Simulation summary

ordered Hg0.8Zn0.2Se (R3m) (+2% uniaxial strain along [0001]) was studied in Stillinger-Weber (force field), where its energy relative to the unstrained structure equals 2.022 meV atom⁻¹ and its axial stress under uniaxial loading (tensile positive) equals 1.224 GPa.
Within PBE, Ti5CN4 (I4/m) (+0.8% biaxial strain in the (001) plane) is found to have a cell volume per atom of 9.8 Å^3/atom.
Sc3RuC4 (Immm) was studied in PET-MAD-S 1.6 (machine-learned potential), where its cell volume per atom equals 11.5 Å^3/atom. Measurements on it find a volume of 11.51 Å³/atom (293 K, diffraction).
Within PBE, HfZr2Ni3 (Amm2) (+3.6% uniaxial strain along [100]) is found to have a maximum first-shell bond length around zirconium of 2.734 Å and an avg. transverse strain εT of -1.392 %.
In3Ga2BN6 (P3m1) (at 2.5 GPa) was studied in PBE, where its unit-cell edge length a equals 3.298 Å, its unit-cell parameter c equals 16.24 Å, its theoretical density equals 6.280 g/cm³, its avg. NN distance rNN equals 1.920 Å, its minimum first-shell distance around B equals 1.480 Å and its maximum first-shell bond length around boron equals 1.480 Å.
Within PBEsol, ordered TiGe0.5Si1.5 (C222) (-0.75% uniaxial strain along [001]) (remark: doubtful: the average over energy may be far from the value at the Fermi level itself, and can even change the other way) is found to have an electronic DOS in a window of about ±0.4 eV centered on the Fermi energy of 0.349 states/eV per atom.
Within PBEsol, PtNiGe2 (Pmc21) (-2% uniaxial strain along [001]) is found to have a maximum first-shell bond length around germanium of 2.900 Å and an avg. transverse strain εT of 0.805 %.
Within r2SCAN, ordered Cd0.75Zn0.25S (Cm) (+2.4% uniaxial strain along [100], other dimensions held) is found to have a reciprocal of the direction-averaged inverse hole effective mass of 0.428 m0, an energy relative to the unstrained structure of 3.526 meV atom⁻¹ and an axial stress under uniaxial loading (tensile positive) of 2.232 GPa.
CuNi2TeO6 (R3) was studied in MACE-MPA-0 (machine-learned potential) (remark: without LO-TO splitting), where its top zone-centre optical mode equals 621 1/cm.
Within HSE06@PBE, ordered BaZr0.5Hf0.5O3 (Fm-3m) is found to have a theoretical electronic band gap of 5.13 eV.
Within PBEsol, ordered W0.75Mo0.25O3 (I4mm) (at 3 GPa) is found to have a theoretical electronic band gap of 0.35 eV.
ordered In0.25Ga0.625Al0.125N (Cm) (+4.5% biaxial strain in the (100) plane) was studied in PBE, where its cell volume per atom equals 13.6 Å^3/atom.
Within LDA (VWN), LiMgAuSn (F-43m) is found to have an electronic DOS in a window of about ±0.2 eV centered on the Fermi energy of 0.175 states/eV per atom and a mean Fermi velocity ⟨vF⟩ of 8.267 10⁵ m/s.
Within PBE+U, GdRh4In2Ge4 (I-42m) is found to have an E_f of -0.58 eV/atom.
Within rVV10, L10 PdZn (P4/mmm) (+1.6% uniaxial strain along [001], other dimensions held) is found to have a wavenumber of the lowest-lying optical phonon at the Brillouin zone centre (negative if imaginary) of 152.3 1/cm.
Ru4PtCu4Al3 (Cm) (-1% biaxial strain in the (001) plane) was studied in PBE, where its electronic DOS in a window of about ±0.4 eV centered on the Fermi energy equals 0.806 states/eV per atom, its spin polarization near the Fermi level equals -2.84 %, its maximum site-projected spin moment equals 0.263 Bohr magnetons, its energy relative to the unstrained structure equals 2.133 meV atom⁻¹ and its direction-averaged in-plane stress σip (positive for tension) equals -2.613 GPa.